DFT results

compound & space group & case & method & remark & result & lab value \\
\hline
ZnInCo$_{2}$Ir$_{2}$Hf$_{2}$ & P-4m2 & - & r2SCAN & - & density of states within about 0.2 eV of the Fermi energy 0.297 states/eV per atom; spin polarisation near the Fermi level 35.04 %; maximum spin magnetic moment on a single atom 1.410 μ_B & - \\
Mn$_{4}$CrNb$_{5}$ & P4/mmm & (001) biaxial strain, ε$_{∥}$ = -4.5%, ε$_{⊥}$ = 0 & PBEsol & - & density of states within about 0.2 eV of the Fermi energy 0.605 states/eV per atom; maximum spin magnetic moment on a single atom 0.000 μ_B; energy difference ΔE with respect to the unstrained lattice 114.0 meV/atom; average in-plane stress (σ$_{xx}$ + σ$_{yy}$)/2 (tensile > 0) -31.75 GPa & - \\
β-stannous sulfide & Cmcm & (001)-plane biaxial strain: +1% & HSE12s & - & calculated lowest direct bandgap 1.189 eV & unstrained SnS (orthorhombic layered Pmcn, Pnma): smallest direct gap = 1.29 eV (300 K, polarised photoluminescence) \\
Sb2CrO2S3 & I4/mmm & spins alternating (001) planes & HSE06 & - & total magnetic moment per atom 0.00 μB/atom & - \\
Ti$_{2}$ZrPb$_{3}$O$_{9}$ & P4/mmm & - & PBEsol & - & E$_{form}$ -2.43 eV/atom & - \\
AlB$_{3}$N$_{3}$Sb & P-6m2 & in the AlB$_{3}$N$_{3}$As lattice & rev-vdW-DF2 & - & density of states within about 0.2 eV of the Fermi energy 0.107 states/eV per atom & - \\
Al$_{3}$Co$_{2}$Fe & I4/mmm & ordering with I4/mmm symmetry, 67% of pairs unlike & HSE06 & doubtful: it includes the strain energy of another functional's geometry & E$_{form}$ -0.28 eV/atom & - \\
Pt$_{4}$TiZr$_{2}$Si$_{4}$ & Immm & uniaxially strained by +2.4% along [010], zero transverse strain & HSE06 & - & calculated VBM–CBM gap 0.00 eV & - \\
MgHCl & P6$_{3}$/mmc & (11-20) biaxial strain, ε$_{∥}$ = +2.25%, ε$_{⊥}$ = 0 & LDA & - & conduction-band effective mass 0.38 m_0 & - \\
Mn$_{3}$TaV$_{2}$ & P4/mmm & - & MACE-MPA-0 (machine-learned potential) & - & compression modulus 248 GPa & - \\
V$_{2}$Ni$_{4}$Ge$_{5}$ & Ibam & - & PBEsol & - & E$_{form}$ -0.24 eV/atom & - \\
MnRh5Co2 & I4/mmm & - & PBEsol & without LO-TO splitting & highest Γ-point phonon frequency 258 cm-1 & - \\
Hf1 S2 Se2 Ta1 & - & nanosheet, biaxially strained in plane by +1.2% & r2SCAN & - & density of states within about 0.2 eV of the Fermi energy 0.366 states/eV per atom; energy difference ΔE with respect to the unstrained lattice 3.212 meV/atom; mean in-plane stress (σ$_{xx}$ + σ$_{yy}$)/2 (negative in compression) 1.205 N/m & - \\
MnAu5 & Pmmn & -2.4% biaxial strain in the (100) plane & PBEsol & doubtful & energy difference ΔE with respect to the unstrained lattice 4.348 meV/atom & - \\
Al$_{5}$CoRh$_{2}$W$_{2}$ & P1 & Cm site ordering & PET-OMat-S (machine-learned potential) & - & mean atomic volume 14.1 A^3/atom & - \\
Sn$_{2}$LiCl$_{5}$ & P1 & (001)-plane biaxial strain: +2% & r2SCAN-L & - & conduction-band effective mass 0.80 m_0 & - \\